HSE06 predicts that Sc18Ni6PtAu11 (space group P31m) has a density of states N(E) averaged over approximately EF ± 0.4 eV of 0.529 states/eV per atom.
HSE06 predicts that Al substituting for Zn in BaLaAu2Zn2 (space group P-3m1) (1 in 8) has a density of states N(E) averaged over approximately EF ± 0.4 eV of 0.610 states/eV per atom.
PBEsol gives SrCuSb (space group P4/nmm) a density of states N(E) averaged over approximately EF ± 0.4 eV of 0.180 states/eV per atom.
r2SCAN+D4 gives Cl_{O} in SrLa2AlO (space group P2/m) (1-in-6 replacement) a density of states N(E) averaged over approximately EF ± 0.4 eV of 0.531 states/eV per atom.
rSCAN gives Heusler NbCo2Al (space group Fm-3m) a density of states N(E) averaged over approximately EF ± 0.4 eV of 0.244 states/eV per atom, a degree of spin polarisation around EF of 93.50 % and a largest single-site spin moment (m_max) of 1.151 Bohr magnetons. As measured, it has an ordered moment of 0.67 μB (for Co).
r2SCAN predicts that SrFe2PAs (space group I4mm) has a density of states N(E) averaged over approximately EF ± 0.4 eV of 0.617 states/eV per atom.
HSE06 predicts that neutral Ni_{Co} in CoNiW2P4 (space group P-3m1) (32-site supercell) has a density of states N(E) averaged over approximately EF ± 0.4 eV of 0.223 states/eV per atom.
PBEsol predicts that Nb2TiGe2 (space group P4/mbm) has a density of states N(E) averaged over approximately EF ± 0.4 eV of 0.427 states/eV per atom.
r2SCAN-L gives neutral In_{Ag} (site 2 of 5) in Ag14InSn (space group P4/mmm) (32-site supercell) a density of states N(E) averaged over approximately EF ± 0.4 eV of 0.299 states/eV per atom.
r2SCAN+rVV10 predicts that Mn substituting for Fe in FeSi (space group Pm-3m) (1 in 16) (remark: doubtful: the average over energy may be far from the value at the Fermi level itself, and can even change the other way) has a density of states N(E) averaged over approximately EF ± 0.4 eV of 0.137 states/eV per atom.
r2SCAN gives a neutral Pt vacancy (site 4 of 5) in WPt14Pd (space group P4/mmm) (32-atom cell) a density of states N(E) averaged over approximately EF ± 0.4 eV of 1.091 states/eV per atom.
HSE06 gives neutral Si_{Cu} (6-fold site) in CaCu6Si2 (space group P4/mmm) (36-site supercell) a density of states N(E) averaged over approximately EF ± 0.4 eV of 0.233 states/eV per atom.
PBEsol predicts that filled skutterudite BaOs4Sb12 has a density of states N(E) averaged over approximately EF ± 0.4 eV of 0.722 states/eV per atom.
LDA gives ordered In0.75Ga0.25Te (space group Pmmm) a density of states N(E) averaged over approximately EF ± 0.4 eV of 0.400 states/eV per atom.
r2SCAN+D3(BJ) predicts that Sr5IrSnN2 (space group P4/mmm) (remark: not the ground state) has a density of states N(E) averaged over approximately EF ± 0.4 eV of 0.287 states/eV per atom, a degree of spin polarisation around EF of 0.37 % and a largest single-site spin moment (m_max) of 0.787 Bohr magnetons.
HSE12 gives neutral Va_{Cu} (site 3 of 3) in MgSc6Cu5 (space group Cmmm) (36-site supercell) a density of states N(E) averaged over approximately EF ± 0.4 eV of 0.495 states/eV per atom.
PBEsol gives Ga substituting for Al (8-fold site) in HfNi4Al3 (space group R-3m) (1 in 12) a density of states N(E) averaged over approximately EF ± 0.4 eV of 0.526 states/eV per atom.
r2SCAN+SOC gives Ta-site vanadium (17-fold site) in Ta5Si3N (space group P63/mcm) (x_V = 5%) a density of states N(E) averaged over approximately EF ± 0.4 eV of 0.376 states/eV per atom.
mTASK predicts that Ag2Cu (space group P3m1) has a density of states N(E) averaged over approximately EF ± 0.4 eV of 0.241 states/eV per atom.
r2SCAN predicts that F substituting for N (next to 3 Hf, 2 Ti and 1 Zr) in Hf5ZrTi2N4 (space group P1) (1 in 12) has a density of states N(E) averaged over approximately EF ± 0.4 eV of 0.442 states/eV per atom.
r2SCAN-L gives neutral Va_{F} (2-fold site) in PdHF6 (space group C2/m) (32-site supercell) a density of states N(E) averaged over approximately EF ± 0.4 eV of 0.602 states/eV per atom.
PBEsol predicts that Al_{Si} (11-fold site) in dinickel silicide (Ni2Si) (space group P-62m) (1-in-9 replacement) has a density of states N(E) averaged over approximately EF ± 0.4 eV of 0.496 states/eV per atom.
BLYP predicts that Mg6Pt5Ag (space group P2/m) has a density of states N(E) averaged over approximately EF ± 0.4 eV of 0.251 states/eV per atom.
MGGAC predicts that Al5GaP2As4 (space group C2) has a density of states N(E) averaged over approximately EF ± 0.4 eV of 0.309 states/eV per atom.
HISS predicts that Ga substituting for Ge in Pd2Ge (space group I4/mmm) (1 in 8) has a density of states N(E) averaged over approximately EF ± 0.4 eV of 0.335 states/eV per atom.
PBEsol predicts that Co_{Ni} (next to 12 Ni) in Fe3Ni13 (space group P-6m2) (1-in-39 replacement) has a density of states N(E) averaged over approximately EF ± 0.4 eV of 1.025 states/eV per atom, a degree of spin polarisation around EF of -58.88 %, a net spin magnetization integrated over the cell of 50.47 Bohr magnetons and a largest single-site spin moment (m_max) of 2.835 Bohr magnetons.
OFR2 gives neutral Hf_{Mg} in MgHfPd2 (space group P63/mmc) (32-site supercell) a density of states N(E) averaged over approximately EF ± 0.4 eV of 0.605 states/eV per atom.
TM predicts that AgPdAl3 (space group P3m1) has a density of states N(E) averaged over approximately EF ± 0.4 eV of 0.206 states/eV per atom.
HISS predicts that neutral Va_{Ni} (next to 8 Ni and 4 Sb) in Ni6InSb (space group P4/mmm) (32-site supercell) (remark: doubtful: the average over energy may be far from the value at the Fermi level itself, and can even change the other way) has a density of states N(E) averaged over approximately EF ± 0.4 eV of 0.394 states/eV per atom.
r2SCAN gives neutral Va_{Zr} (next to 6 N) in Zr8Ge2C3N3 (space group P-3m1) (48-site supercell) a density of states N(E) averaged over approximately EF ± 0.4 eV of 0.279 states/eV per atom.
rMS-RPBEl gives a Bi-for-Al substitution in A15 Mo3Al (sublattice concentration 1/8) a density of states N(E) averaged over approximately EF ± 0.4 eV of 0.478 states/eV per atom.
r2SCAN+SOC gives Sc3Au2Al4 (space group C2/m) a density of states N(E) averaged over approximately EF ± 0.4 eV of 0.527 states/eV per atom.